Simulation summary

CdGe2Br6 (C2/m), on the lattice of PbGe2Br6 / LDA / reciprocal of the direction-averaged inverse hole effective mass: 1.065 mₑ
SrPb4Te2Se3 (Cm) / PBEsol (remark: doubtful) / reciprocal of the direction-averaged inverse hole effective mass: 0.233 mₑ
ZrMo2 (Fd-3m), lattice fixed to that of ZrCo2 / MACE-MPA-0 (machine-learned potential) (remark: without LO-TO splitting) / maximum zone-center phonon frequency (no LO-TO splitting): 481 cm-1
In2Al2PAs3 (Cmm2), (001)-plane biaxial strain: +3%, cell clamped out of plane / r²SCAN / strain-induced change in total energy: 20.45 meV/atom / average of the two in-plane principal stresses (tension taken as positive): 4.144 GPa
Gd3Te2F4 (I4/mmm) / r²SCAN (remark: doubtful: the run may have ended in a false, metastable or unconverged electronic or spin state) / near-Fermi-level density of states (DOS, window half-width ≈ 0.2 eV): 1.630 states/eV per atom / spin polarization ratio near the Fermi energy: -86.14 % / maximum local spin moment: 6.924 μB
KAlSnPbO6 (R3) / MACE-MPA-0 (machine-learned potential) / C44: 50.40 GPa / Poisson's ratio (Hill): 0.285 / polycrystalline P-wave velocity: 5.564 km/s / vt (polycrystal): 3.053 km/s / Debye temperature from elastic constants: 428.1 K
V4Ni (Fmmm), at 12 GPa / PBEsol / Debye temperature from elastic constants: 433.5 K
Ni3Se4 (R-3m) / vdW-DF2 / ΔHf: -0.20 eV/atom
PbNiC2O6 (R-3m), at 5 GPa / PBEsol / volume per atom: 10.8 Å³/atom
MnNi6Zn (P-6m2), uniaxial strain ε = -1.2% along [1-100] / PBEsol (remark: doubtful) / strain-induced change in total energy: 1.239 meV/atom
Ge7Si4C3 (R3m), +1.6% (0001) biaxial strain / r²SCAN / near-Fermi-level density of states (DOS, window half-width ≈ 0.4 eV): 0.065 states/eV per atom / strain-induced change in total energy: 5.839 meV/atom / average of the two in-plane principal stresses (tension taken as positive): 3.426 GPa
Ca2LaAuSe4 (Cmmm) / r²SCAN (remark: doubtful) / reciprocal of the direction-averaged inverse hole effective mass: 0.376 mₑ
C4H3N3 (Pc), at 1.5 GPa / PET-OMat-S+D3(BJ) (machine-learned potential) / lowest Γ-point phonon frequency excluding acoustic modes (imaginary reported as negative): 79.38 cm-1
TaRhCu2 (Pmmn) / SevenNet-l3i5 (machine-learned potential) / VRH shear modulus G: 55.34 GPa / Young's modulus (Voigt–Reuss–Hill average): 151.0 GPa / Poisson's ratio (Hill): 0.364 / polycrystalline P-wave velocity: 4.587 km/s / vt (polycrystal): 2.118 km/s / Debye temperature from elastic constants: 296.0 K
Rb3TaSeTe3 (R3m) / r²SCAN / reciprocal of the direction-averaged inverse hole effective mass: 0.886 mₑ / C11: 16.77 GPa / C12: 9.70 GPa / C13: 8.55 GPa / C33: 24.37 GPa
Na2LiMnH6 (P-3m1) / LDA / lowest Γ-point phonon frequency excluding acoustic modes (imaginary reported as negative): 128.8 cm-1
CsScTe2 (P63/mmc) / SevenNet-0 (machine-learned potential) / ΔHf: -1.29 eV/atom
TaW3Se8 (P-6m2), uniaxial strain ε = -2% along [11-20] / GFN1-xTB (tight binding) / volume per atom: 18.5 Å³/atom
TiV2NiSi2 (R-3m) / TM / near-Fermi-level density of states (DOS, window half-width ≈ 0.2 eV): 1.001 states/eV per atom
AlBN2 (P3m1) / PBEsol / average electron effective mass: 0.49 mₑ
AgBC4N4 (P-43m) / PBEsol / average electron effective mass: 2.76 mₑ
ordered MgSe0.125Te0.875 (Pmm2) / r²SCAN / ΔHf: -1.10 eV/atom
Cd7HgS6Se2 (P3m1) / PBEsol (remark: doubtful: the gap is so narrow that the bands may be inverted) / reciprocal of the direction-averaged inverse hole effective mass: 0.161 mₑ
chalcopyrite MgSiP2 (I-42d), +0.5% uniaxial strain along [100] / PBEsol / average electron effective mass: 0.35 mₑ
Ag2ZnSiTe4 (I-42m) / r2SCAN-L / calculated smallest direct gap: 0.367 eV
Cs2KVBr6 (Fm-3m) / r²SCAN / volume per atom: 36.1 Å³/atom
Sc4Ru (R-3m) / SevenNet-0 (machine-learned potential) / VRH shear modulus G: 13.41 GPa / Young's modulus (Voigt–Reuss–Hill average): 37.78 GPa / C11: 89.94 GPa / C12: 60.20 GPa / C13: 53.45 GPa / C33: 111.8 GPa
CsRbK2Ca4Bi4 (I4mm) / PBEsol / volume per atom: 41.3 Å³/atom
L10 CoPt, uniaxial strain ε = -0.5% along [001] / PBEsol+SOC / near-Fermi-level density of states (DOS, window half-width ≈ 0.2 eV): 1.143 states/eV per atom / maximum local spin moment: 1.765 μB / maximum on-site orbital magnetic moment (absolute value): 0.089 μB [experiment: CoPt (P4/mmm): ordered moment 1.7 μB (for Co, on a powder)]
NaBe2Zn2P3 (R3m), ordering with R3m symmetry, 67% of pairs unlike / HSE06 / median energy of optical transitions: 5.319 eV / ΔE relative to the R-3m ordered structure (67% unlike pairs): -35.39 meV/atom
Ti3Al4 (I4/mmm) / PBEsol+SOC / calculated bandgap: 0.00 eV
BaSrZn2Cl8 (I-4) / LDA / reciprocal of the direction-averaged inverse hole effective mass: 1.557 mₑ